DFT results

## Ba2PuPoO6 in P-1
r2SCAN+U results
volume: 17 Å³ per atom

## NaAm₃Ti₂Sb₂O₁₄ in C2/m
r2SCAN results
volume: 13 Å³ per atom

## Sn₆PTe₃S₂ in C2/m
r2SCAN+rVV10 results
volume: 27 Å³ per atom

## MgTi2CrIr2Al2 in P-4m2
r2SCAN results
volume: 15 Å³ per atom

## CsScCl₂F₂ in P4/mmm
r2SCAN+rVV10 results
volume: 24 Å³ per atom

## Nb₁₄PdPt in Cmmm
r2SCAN results
volume: 18 Å³ per atom

## Rb2LiHg3F12 in C2
r2SCAN results
volume: 19 Å³ per atom

## Tl₅US₅ in C2/m
r2SCAN+rVV10 results
volume: 29 Å³ per atom

## Cs₂PbV₂O₇ in R3̄m
r2SCAN results
volume: 22 Å³ per atom

## V₅MnRu₆ in Cmmm
r2SCAN results
volume: 13 Å³ per atom

## Sc₄PdInAl₂ in R3̄m
r2SCAN results
volume: 20 Å³ per atom

## CsNaSnBr₄ in P2₁/m
r2SCAN+rVV10 results
volume: 36 Å³ per atom

## K₂PS₅ in P1̄
r2SCAN+rVV10 results
volume: 26 Å³ per atom

## YbNi4P2 in P42/mnm
r2SCAN results
volume: 13 Å³ per atom
experiment: volume 12.75 Å³/atom (diffraction)

## Zr₄AsSe₅ in C2/m
r2SCAN results
volume: 24 Å³ per atom

## Y3Cu7Zn2 in R-3m
r2SCAN results
volume: 16 Å³ per atom

## Sr₄N₂S in Cmcm
r2SCAN results
volume: 23 Å³ per atom

## NdRhH₆ in R3̄m
r2SCAN results
volume: 9 Å³ per atom

## HfCo₂RuB in P4/mmm
r2SCAN results
volume: 12 Å³ per atom

## Bi₃ScTi₃O₁₂ in Pc
r2SCAN results
volume: 12 Å³ per atom

## CaPd₃As₂ in C2/m
r2SCAN results
volume: 18 Å³ per atom

## Sc2Pd3Ga5 in Cmc21
r2SCAN results
volume: 17 Å³ per atom

## Ta₂CAs in R3m
r2SCAN results
volume: 14 Å³ per atom

## Np2Pd2In in P4/mbm
r2SCAN results
volume: 23 Å³ per atom

## Fr2NaIrF6 in Fm-3m
r2SCAN results
volume: 18 Å³ per atom

## C₆H₄CrErNO₆ in P2₁2₁2₁
r2SCAN+rVV10 results
volume: 11 Å³ per atom
experiment: volume 11.57 Å³/atom (298 K, diffraction)

## La₂AgZn₄Ge₃ in P4̄m2
r2SCAN results
volume: 20 Å³ per atom

## C₁₀H₁₂O₄N₂ in P1̄
r2SCAN+rVV10 results
volume: 8 Å³ per atom
experiment: volume 9.23 Å³/atom (294 K, diffraction)

## LiLaOTe in P4/nmm
r2SCAN results
volume: 22 Å³ per atom

## YMnRu in Imma
r2SCAN results
volume: 18 Å³ per atom

## KScSe₂ in R3̄m
r2SCAN+rVV10 results
volume: 26 Å³ per atom

## CaYAuSi₃ in Fmmm
r2SCAN results
volume: 20 Å³ per atom